Simulation summary

Pb₃Sb₄O₁₃ (R3m, #160); r2SCAN meta-GGA; calculated minimum vertical gap between the valence and conduction bands: 1.84 eV
BeNb₂N₄ (I4̄, #82); r2SCAN meta-GGA; net magnetic moment μ: 0.0 μB/atom
Zn₂Be₅Mn₃S₁₀ (P3m1, #156); r2SCAN+rVV10; volume: 17 Å^3/atom
NiNbS₂ (P6₃mc, #186); GGA-PBEsol; volume: 15 Å^3/atom
CaRuRhZn₃ (P6/mmm, #191); r2SCAN meta-GGA; formation energy: -0.3 eV atom⁻¹
NaReO4 (I41/amd); optB86b-vdW; net magnetic moment μ: 0.0 μB/atom
Cs₃Cu₃Sb₂ (R3̄m, #166); r2SCAN+rVV10; net magnetic moment μ: 0.0 μB/atom
AuCu3-type uranium trialuminide; GGA-PBE; formation energy: -0.1 eV atom⁻¹ [measured: formation enthalpy = -27.3 kcal/mol (298 K)]
Cs₂KYCl₆ (Fm3̄m, #225); GGA-PBE; net magnetic moment μ: 0.0 μB/atom
ZnMn₂O₄F₂ (P4₂/mnm, #136); GGA-PBE; crystallographic density D_x: 4.96 g/cm^3; energy relative to competing phases: 139 meV/atom; atomization energy per atom: 4.38 eV atom⁻¹
Na₂TiO₃ (Cc, #9); HSE06 hybrid DFT; volume: 15 Å^3/atom
nickel disulfide (R3̄m, #166); r2SCAN meta-GGA; formation energy: -0.4 eV atom⁻¹ [measured: NiS2 (Pa-3): formation enthalpy = -131.38 kJ/mol, or -0.45389 eV/atom (298 K)]
manganese(II) sulfide (P4₂/mnm, #136); r2SCAN+rVV10; crystallographic density D_x: 3.31 g/cm^3; energy relative to competing phases: 36 meV/atom; atomization energy per atom: 4.34 eV atom⁻¹ [measured: MnS (Fm-3m): cohesive energy = 4.03 eV per atom; MnS (alabandite, Fm-3m): density = 4.05 g/cm³ (given as specific gravity, natural mineral)]
Ba₂NiSbO₆ (R3̄m, #166); r2SCAN+U; crystallographic density D_x: 6.50 g/cm^3; energy relative to competing phases: -4 meV/atom
Cs₂NaMoF₆ (Fm3̄m, #225); GGA-PBEsol; crystallographic density D_x: 4.86 g/cm^3
Th₅C₂As₄ (I4/m, #87); r2SCAN meta-GGA; crystallographic density D_x: 9.27 g/cm^3; energy relative to competing phases: 4 meV/atom; atomization energy per atom: 6.42 eV atom⁻¹; Fermi-level density of states: 0.51 per eV per atom
CsAgCl₂ (Cmcm, #63); r2SCAN+rVV10; volume: 29 Å^3/atom [measured: volume = 29.84 Å³/atom (diffraction)]
BeMn(OH)₄ (P2₁, #4); GGA-PBE; volume: 10 Å^3/atom
CsInBr₄ (Ama2, #40); r2SCAN+rVV10; volume: 37 Å^3/atom
ZnTaO₃F (Pc, #7); HSE06 hybrid DFT; calculated minimum vertical gap between the valence and conduction bands: 5.31 eV
MgSO₃·5H₂O (P1, #1); r2SCAN+rVV10; volume: 9 Å^3/atom
HfSeS (P3̄m1, #164); r2SCAN+rVV10; formation energy: -1.7 eV atom⁻¹
LuBiF₆ (Pmn2₁, #31); r2SCAN meta-GGA; volume: 13 Å^3/atom
BaMgAsF (P4/nmm, #129); HSE06 hybrid DFT; volume: 23 Å^3/atom
Sr₂Sc₂S₅ (Cmcm, #63); r2SCAN+rVV10; formation energy: -2.3 eV atom⁻¹
ZrTiF₆ (Fm3̄m, #225); GGA-PBE; maximum atomic magnetic moment μ_max: 1.14 μ_B; magnetisation μ_0M: 0.17 T; spin polarization ratio at the Fermi energy (absolute value): 100 %; lowest energy among non-FM spin configurations, referenced to FM: 3 meV per magnetic atom
MnRuO₄ (I4₁/a, #88); r2SCAN+U; maximum atomic magnetic moment μ_max: 2.65 μ_B; magnetisation μ_0M: 0.00 T
NaAuSb (P63/mmc); r2SCAN meta-GGA; crystallographic density D_x: 7.35 g/cm^3
K₂PbGeO₄ (R3m, #160); r2SCAN meta-GGA; volume: 18 Å^3/atom
Cr₂BrCl₅ (Cm, #8), double counting: following, kelvin: 600; PBEsol+DMFT at 600 K, paramagnetic; DMFT band gap in the paramagnetic phase: 2.0 eV; maximum persistent local moment μ_loc (one Cartesian component, paramagnetic DMFT): 3.1 μ_B; largest single-axis instantaneous local moment from dynamical mean-field theory: 3.23 μ_B
ReIrSi₂ (P2₁, #4); r2SCAN+rVV10; crystallographic density D_x: 13.29 g/cm^3; energy relative to competing phases: 103 meV/atom; atomization energy per atom: 6.74 eV atom⁻¹
Ca₂Y₂Te₅ (R3̄m, #166); r2SCAN+rVV10; calculated bandgap: 1.4 eV